DFT (PBEsol) run on Cs2PtF6 (P-3m1) finished: static relative permittivity = 6
DFT (r2SCAN) run on Pt3AgIn2 (P4/mmm) (remark: doubtful) finished: power reflection coefficient at 589 nm = 53.06 %, imaginary refractive index (589 nm) = 3.032
DFT (r2SCAN) run on CrFeH (Pmma), (100) plane strained biaxially by +0.75% finished: lattice parameter along the a axis = 4.076 Å, b-axis lattice constant = 2.600 Å, lattice constant c = 4.397 Å, crystal density = 7.759 g/cm³, average distance from each atom to its closest neighbor = 1.812 Å, shortest Cr–neighbor distance in the first coordination shell = 1.865 Å
DFT (PBEsol) run on AgAlGeS4 (P1) (remark: doubtful: the gap is so narrow that the bands may be inverted) finished: effective mass of electrons = 1.50 m_0
r²SCAN+D3(BJ) run on WZ InP, sheared by +2.25% between the [0001] and [1-100] axes finished: orientationally averaged effective hole mass (harmonic average) = 0.201 m_0; vs expt.: InP (P63mc): hole mass 0.81 m_e (nanostructure, along c, magneto-photoluminescence up to 29 T)
DFT (PBEsol) run on Ag2CdSnTe4 (I-42m), under uniaxial strain of +2% in the [001] direction finished: atomic volume = 33 A^3/atom
DFT (LDA) run on Mg2PbCl6 (P-31m), +3% biaxial strain in the (0001) plane (remark: doubtful) finished: orientationally averaged effective hole mass (harmonic average) = 1.145 m_0
MACE-MPA-0 (machine-learned potential) run on Mg2AgAlTe4 (I-42m) finished: incompressibility = 37 GPa
PBEsol+DMFT run on MoWO5 (C2/c) finished: max. long-lived d moment (PM state) = 0.314 μB, instantaneous d-shell moment (maximum over sites) = 1.672 μB, quasiparticle mass enhancement = 1.203
AM05 run on La2Mn3ZnSi4 (P-4m2), spins ferromagnetic finished: magnetic moment = 0.7 μB per atom
GW (G₀W₀@HSE06) run on CdPb4S5 (I4/mmm), -1% uniaxial strain along [100] finished: theoretical min. direct gap = 1.392 eV
DFT (r2SCAN) run on CoPd7Pt (Imm2), ferromagnetic (110) sheets with alternating magnetization finished: magnetic moment = 0.0 μB per atom
WC run on FeGe2 (P4/mmm), NSP calculation (remark: doubtful: it includes the strain energy of another functional's geometry) finished: E − EFM (reference started ferromagnetic) = 2.31 meV per Fe atom
SevenNet-0 (machine-learned potential) run on Ti3HfMn4 (Fmmm) finished: lowest zone-centre optic mode frequency (negative when imaginary) = 65.91 cm⁻¹
DFT (r2SCAN) run on ZnLa2C2 (I4/mmm) finished: atomic volume = 20 A^3/atom
vdW-DF2 run on Mg2Ta2O7 (Fd-3m) finished: lowest zone-centre optic mode frequency (negative when imaginary) = -139.6 cm⁻¹